DFT results

β-aluminum titanate, ruthenium incorporated on the titanium sublattice (RuTi), 16.7% Ru | DFT-PBEsol (remark: doubtful) | theoretical max. energy gap near EF: 0.801 eV
zinc-blende ZnS [F-43m], Co substituting for Zn, 25% Co | hybrid DFT (HSE06) (remark: doubtful) | theoretical max. energy gap near EF: 2.923 eV | theoretical occupied-unoccupied gap: 2.923 eV; vs experiment: undoped ZnS (F-43m): band gap 3.7 eV (295 K, optical transmission)
CaF2 [Fm-3m], Mg substituting for Ca, 1 in 16 | DFT (r2SCAN) | theoretical max. energy gap near EF: 7.874 eV | theoretical occupied-unoccupied gap: 7.874 eV; vs experiment: undoped CaF2 (Fm-3m): band gap 12.0 eV
delafossite copper aluminum oxide [R-3m, #166] | DD-RSH-CAM | theoretical max. energy gap near EF: 4.462 eV | theoretical occupied-unoccupied gap: 4.462 eV
α-gallium oxide [R-3c, #167], selenium incorporated on the gallium sublattice (SeGa), 1 in 16 | hybrid DFT (HSE06) | theoretical max. energy gap near EF: 2.209 eV | theoretical occupied-unoccupied gap: 2.209 eV | net spin magnetic moment per cell: 1 μ_B | largest local magnetic moment (spin contribution): 0.308 μ_B; vs experiment: undoped Ga2O3 (α, corundum, R-3c): band gap 5.1 eV
Cr2TiO4 [C2/c, #15] | DFT (r2SCAN) | theoretical max. energy gap near EF: 1.079 eV | theoretical occupied-unoccupied gap: 1.079 eV
GaAl4P2Sb3 [Imm2, #44], neutral antimony vacancy defect (VSb) (next to 4 Al), 30-atom cell | DFT (r2SCAN) | theoretical max. energy gap near EF: 0.328 eV | theoretical occupied-unoccupied gap: 0.274 eV
scandium tantalate [P2/m, #10], neutral scandium vacancy defect (VSc), 24-atom cell | r2SCAN-L | theoretical max. energy gap near EF: 3.163 eV | theoretical occupied-unoccupied gap: 0.000 eV
HgMnF6 [R-3], neutral Hg vacancy, 32-atom cell | hybrid DFT (HSE06) | theoretical max. energy gap near EF: 3.214 eV | theoretical occupied-unoccupied gap: 0.022 eV | net spin magnetic moment per cell: 10 μ_B | largest local magnetic moment (spin contribution): 2.673 μ_B
pyrite platinum pernitride | DFT (LDA) | theoretical max. energy gap near EF: 1.547 eV | theoretical occupied-unoccupied gap: 1.547 eV
Al3PO7 [R3m, #160] | AM05+SOC | theoretical max. energy gap near EF: 5.583 eV | theoretical occupied-unoccupied gap: 5.583 eV
Rb2NaScBr6 [I4/m, #87], neutral interstitial hydrogen (H_i), 30-atom cell | r2SCAN+rVV10 | theoretical max. energy gap near EF: 2.878 eV | theoretical occupied-unoccupied gap: 2.878 eV
ScGaN2 [R-3m, #166], neutral gallium vacancy defect (VGa), 28-atom cell | hybrid DFT (HSE06) | theoretical max. energy gap near EF: 2.144 eV | theoretical occupied-unoccupied gap: 0.000 eV | net spin magnetic moment per cell: 3 μ_B | largest local magnetic moment (spin contribution): 0.308 μ_B
chalcopyrite silver aluminum sulfide, tin incorporated on the silver sublattice (SnAg), 1 in 8 | r2SCAN+rVV10 (remark: doubtful: the moment doesn't fit the electron count, so bands are partly filled on this k-mesh) | theoretical max. energy gap near EF: 1.058 eV | theoretical occupied-unoccupied gap: 0.000 eV; vs experiment: undoped AgAlS2 (I-42d): band gap 3.13 eV (single crystal, room-temperature gap)
Ga5Al2P3As4 [P1], Sn substituting for Al (next to 4 As), 1 in 4 | WC | theoretical max. energy gap near EF: 0.877 eV | theoretical occupied-unoccupied gap: 0.000 eV
MgCd2HgS4 [Pm, #6] | hybrid DFT (HSE06) | theoretical max. energy gap near EF: 2.069 eV | theoretical occupied-unoccupied gap: 2.069 eV
Cs3SbTe3 [R3m], Ge substituting for Sb, 1 in 4 | DFT (LDA) (remark: doubtful) | theoretical max. energy gap near EF: 0.443 eV
Ca3BPO3 [P6_3/mmc, #194], arsenic incorporated on the phosphorus sublattice (AsP), 1 in 6 | CAM-B3LYP | theoretical max. energy gap near EF: 5.936 eV | theoretical occupied-unoccupied gap: 5.936 eV
BaSrAg2Te2F2 [P4mm] | hybrid DFT (HSE06) | theoretical max. energy gap near EF: 2.290 eV | theoretical occupied-unoccupied gap: 2.290 eV
BeZn4S5 [R3m, #160], gallium incorporated on the zinc sublattice (GaZn) (site 1 of 4), 1 in 12 | hybrid DFT (HSE06) | theoretical max. energy gap near EF: 2.347 eV | theoretical occupied-unoccupied gap: 0.415 eV | net spin magnetic moment per cell: 1 μ_B | largest local magnetic moment (spin contribution): 0.261 μ_B
Zr3GeO8 [I-42m, #121], molybdenum incorporated on the zirconium sublattice (MoZr) (8-fold site), 1 in 6 | DD-RSH-CAM | theoretical max. energy gap near EF: 3.991 eV | theoretical occupied-unoccupied gap: 3.991 eV | net spin magnetic moment per cell: 2 μ_B | largest local magnetic moment (spin contribution): 1.763 μ_B
In3Ga3B2As8 [Pm, #6] | B3LYP | theoretical max. energy gap near EF: 0.635 eV | theoretical occupied-unoccupied gap: 0.635 eV
CsBeCl3 [C2/m, #12], iodine incorporated on the chlorine sublattice (ICl) (3-fold site), 1 in 18 | SCAN+rVV10 | theoretical max. energy gap near EF: 5.374 eV | theoretical occupied-unoccupied gap: 5.374 eV
Ba2V3O9 [P2_1, #4], strontium incorporated on the barium sublattice (Sr_Ba) (10-fold site), 1 in 4 | HISS (remark: doubtful) | theoretical max. energy gap near EF: 4.135 eV